[LAK] ReW2S5Te in Cm, #8 (remark: doubtful: it includes the strain energy of another functional's geometry): enthalpy of formation = -0.55 eV atom⁻¹
[HSE] BaHSCl in P63mc: enthalpy of formation = -1.66 eV atom⁻¹
[r²SCAN] Cu4CdMgO6 in Pmm2, #25: enthalpy of formation = -1.13 eV atom⁻¹
[optB88-vdW] Mo2N in Pnnm, #58 (remark: doubtful: it includes the strain energy of another functional's geometry): enthalpy of formation = -0.37 eV atom⁻¹; vs lab value: Mo2N (I41/amd): formation enthalpy -69.61 kJ/mol (powder, 298 K, combustion calorimetry)
[PET-OMAD-S (machine-learned potential)] Sn4SrS5 in Immm, #71: enthalpy of formation = -0.80 eV atom⁻¹
[GGA-PBEsol] ZnCaSrTe3 in Cmcm, #63: enthalpy of formation = -1.22 eV atom⁻¹
[LDA] TiS3 in P2_1/m, #11 (remark: doubtful: it includes the strain energy of another functional's geometry): enthalpy of formation = -1.19 eV atom⁻¹
[BEEF-vdW] Ba2Ag3Ga in Pmm2: enthalpy of formation = -0.35 eV atom⁻¹
[rVV10] PtSn2Se3S3 in P1, #1: enthalpy of formation = -0.43 eV atom⁻¹
[GGA-PBEsol] SnGe8Pb3 in Pmm2, #25: enthalpy of formation = 0.18 eV atom⁻¹
[HSE] Li2PbGeS4 in I-42m: enthalpy of formation = -0.89 eV atom⁻¹
[GGA-PBEsol] Ba2K2AsP in P-4m2, #115: enthalpy of formation = -0.73 eV atom⁻¹
[BLYP] SnZn2SiP4 in I-4, #82: enthalpy of formation = -0.28 eV atom⁻¹
[r²SCAN] CdSbP in I2_12_12_1, #24: enthalpy of formation = -0.08 eV atom⁻¹
[SCAN] CuNiScMg in F-43m, #216: enthalpy of formation = -0.31 eV atom⁻¹
[vdW-DF3-opt2] MgSn2P2 in Cmc21: enthalpy of formation = -0.19 eV atom⁻¹
[HSE] Ta2MgO6 in Imm2, #44: enthalpy of formation = -2.90 eV atom⁻¹
[RPA@r2SCAN] V2Ta in P-3m1: enthalpy of formation = 0.03 eV atom⁻¹
[PET-MAD-S 1.6 (machine-learned potential)] AlW2 in I4/mcm, #140: enthalpy of formation = 0.10 eV atom⁻¹
[r2SCAN+SOC] Ti5TaC3N3 in P4mm, #99: enthalpy of formation = -1.44 eV atom⁻¹
[r²SCAN] Ca2AsCl in P4/mmm, #123: enthalpy of formation = -1.88 eV atom⁻¹
[r²SCAN] CdZn2MgSTe3 in Pm, #6: enthalpy of formation = -0.76 eV atom⁻¹
[r²SCAN] ZnPdPtHf in I-4m2, #119: enthalpy of formation = -0.85 eV atom⁻¹
[revTPSS] Ga2Au2Ba in I4/mmm, #139 (remark: doubtful: it includes the strain energy of another functional's geometry): enthalpy of formation = -0.52 eV atom⁻¹
[HSE] PtRh2Cu in I-4m2, #119 (remark: doubtful: it includes the strain energy of another functional's geometry): enthalpy of formation = -0.08 eV atom⁻¹
[rVV10] Ga3ScSe2Te4 in R3m, #160: enthalpy of formation = -0.47 eV atom⁻¹
[r²SCAN] AlZnMo4C2 in P-6m2, #187: enthalpy of formation = -0.12 eV atom⁻¹
[GGA-PBEsol] rutile GeO2 in P42/mnm: enthalpy of formation = -1.75 eV atom⁻¹; vs lab value: formation enthalpy -580.1 kJ/mol (298.15 K)
[TM] Ga3Au6Nb2Ta in Cmmm, #65 (remark: doubtful: it includes the strain energy of another functional's geometry): enthalpy of formation = -0.12 eV atom⁻¹
[HSE] Al6ZnSr2 in C2/m, #12: enthalpy of formation = -0.17 eV atom⁻¹
[MACE-MPA-0 (machine-learned potential)] CuAl3Ga2O8 in Imm2: enthalpy of formation = -2.36 eV atom⁻¹
[HSE] Al2ZrGe in I4/mmm, #139 (remark: doubtful: it includes the strain energy of another functional's geometry): enthalpy of formation = -0.51 eV atom⁻¹